Computed values

According to GGA-PBEsol, BaSrTi2O6 (BST50) in R3m, #160 (biaxially strained by -2% in the (0001) plane) (remark: without LO-TO splitting) has a highest-frequency Γ mode without LO–TO splitting of 821 1/cm.
According to MACE-MPA-0 (machine-learned potential), Ni2PtPd in Pmmm has a volume of 13.3 A^3/atom.
At the r²SCAN level, 1T-platinum diselenide in P-3m1, #164 (uniaxial strain ∥ [0001]: +2%, transverse dimensions constant) shows a density of states within about 0.2 eV of the Fermi energy of 0.189 states/eV per atom and a mean carrier speed at the Fermi energy of 4.347 10⁵ m/s.
According to r²SCAN, TiMoN2 in R-3m has a volume of 9.8 A^3/atom.
At the MACE-MPA-0 (machine-learned potential) level, K2ZnZrO4 in F-43m (remark: without LO-TO splitting) shows a highest-frequency Γ mode without LO–TO splitting of 882 1/cm.
According to GGA-PBE, Ga1 In1 N4 Y2 in P-42m, #111 has an incompressibility of 119 GPa.
At the GGA-PBE level, Ga1 In1 O3 in R-3, #148 ((0001) in-plane biaxial strain of +2.4%, no out-of-plane cell relaxation) shows a hole conductivity effective mass (directional harmonic mean) of 2.457 m₀.
According to PW91, IrTe2 (iridium ditelluride) in C2/m, #12 has a calculated bandgap energy of 0.00 eV. As measured, it has a band gap of 0 eV (a metal, no gap).
At the rev-vdW-DF2 level, Al5 Nb1 Ti2 in Pmm2, #25 shows a density of states within about 0.2 eV of the Fermi energy of 0.475 states/eV per atom.
According to WC, Ga3 P1 Sb2 in P3m1, #156 has a density of states within about 0.2 eV of the Fermi energy of 0.050 states/eV per atom.
According to GGA-PBEsol, Al1 P1 Sr1 in P4/nmm, #129 has a formation enthalpy of -0.62 eV per atom.
At the GGA-PBEsol level, Hg2SSe in P-4m2 shows a unit-cell edge length a of 4.253 Å, a c lattice constant of 6.021 Å, a ρ of 7.809 g/cm³ and a mean nearest-neighbor separation of 2.585 Å.
At the GGA-PBEsol level, O8 P2 Pb3 in C2, #5 shows a formation enthalpy of -1.96 eV per atom. When O8 P2 Pb3 (C2/c) is measured, the formation enthalpy is -620.3 kcal/mol (single crystal, 298 K).
At the LAK level, LiOsO3 (lithium osmate) in R-3c, #167 (biaxially strained by -1.5% in the (0001) plane) shows a density of states within about 0.2 eV of the Fermi energy of 0.549 states/eV per atom, a total energy per atom referenced to zero strain of 4.740 meV atom⁻¹ and a mean in-plane stress (negative in compression) of -4.683 GPa.
According to MACE-MPA-0 (machine-learned potential), Ge1 O6 Si2 in C222, #21 (+2% [001] uniaxial strain) has a total energy per atom referenced to zero strain of 1.511 meV atom⁻¹ and a uniaxial stress σ (positive in tension) of 1.649 GPa.
According to GGA-PBE, a sheet of Se1 Te1 V1 (biaxial in-plane strain ε = -0.5%) has a calculated bandgap energy of 0.16 eV.
At the GGA-PBE level, Ge2 Ni1 Ru1 in P21/m, #11 shows a calculated bandgap energy of 0.00 eV.
According to PET-MAD-S 1.6+D3(BJ) (machine-learned potential), zinc-blende aluminum phosphide in F-43m, #216 has a volume of 20.2 A^3/atom.
According to GGA-PBE, S1 Se3 Ta1 W1 in P3m1, #156 (biaxially strained by -0.75% in the (0001) plane) has a density of states within about 0.2 eV of the Fermi energy of 0.442 states/eV per atom.
At the GGA-PBEsol level, a sheet of Mo1 S4 W1 shows an IP of 5.67 eV.
According to rigid-ion Morse (force field), SnGeSi2O8 in C2 (-1.6% uniaxial strain along [100]) has a volume of 19.0 A^3/atom.
At the rVV10 level, Re1 S3 Se1 W1 in P3m1, #156 shows a density of states within about 0.4 eV of the Fermi energy of 0.491 states/eV per atom and a spin polarisation of the electronic states near the Fermi level of 9.81 %.
According to HSE, Ta2O5 in Cmmm has a calculated lowest direct band-gap energy E_dir of 4.073 eV. In experiments on Ta2O5 (Amm2), the band gap is 4.0 eV (powder, diffuse reflectance).
At the DFT-LDA level, a sheet of HfSe2 (+2.4% uniaxial strain in its plane, at right angles to a shortest lattice vector) shows a total energy per atom referenced to zero strain of 4.825 meV atom⁻¹ and a 2D uniaxial stress σ (positive in tension) of 1.684 N/m.
At the GGA-PBE level, Ba3 In2 O6 in I4/mmm, #139 (biaxially strained by -1.6% in the (100) plane) shows a hole conductivity effective mass (directional harmonic mean) of 1.057 m₀, a total energy per atom referenced to zero strain of 3.090 meV atom⁻¹ and a mean in-plane stress (negative in compression) of -1.831 GPa.
According to GGA-PBE, LiHg in Pm-3m (on the lattice of LiMg) has a density of states within about 0.2 eV of the Fermi energy of 0.334 states/eV per atom and a mean carrier speed at the Fermi energy of 11.11 10⁵ m/s.
At the GGA-PBEsol level, Ba2 O6 Sn1 Ti1 in P4/mmm, #123 shows a unit-cell edge length a of 4.067 Å, a c lattice constant of 8.098 Å, a ρ of 6.659 g/cm³, a mean nearest-neighbor separation of 2.166 Å, a shortest Ti nearest-neighbour distance of 1.947 Å and a longest Ti–neighbour distance in the first coordination sphere of 2.034 Å.
According to revTPSS, Ge3 Mo1 Si3 W2 in I4mm, #107 (biaxially strained by +1% in the (001) plane) has a volume of 14.3 A^3/atom.
At the rVV10 level, Bi1 Cu1 in P63/mmc, #194 shows a calculated bandgap energy of 0.00 eV. When it is measured, the band gap is 0 eV (NiAs type, a metal, no gap).
According to GGA-PBE, Hf1 Si2 Zr1 in Pmc21, #26 (biaxially strained by +0.8% in the (010) plane) has a calculated bandgap energy of 0.00 eV.
According to GGA-PBEsol, w-BN in P63mc has a volume of 5.9 A^3/atom. In the lab, BN (F-43m) shows a volume of 5.91 Å³/atom (diffraction).
According to r²SCAN, wurtzite magnesium oxide has a conduction-band effective mass of 0.36 m₀.